At the rVV10 level, SnSSe (space group #164) shows a calculated Eg of 0.45 eV. When SnSSe (alloy, P-3m1) is measured, the band gap is 1.59 eV (nanostructure, diffuse reflectance).

At the PBE+U level, ScTl3V2O8 (space group #164) shows a length of lattice vector a of 5.811 angstrom and a cell parameter along the c axis of 7.787 angstrom.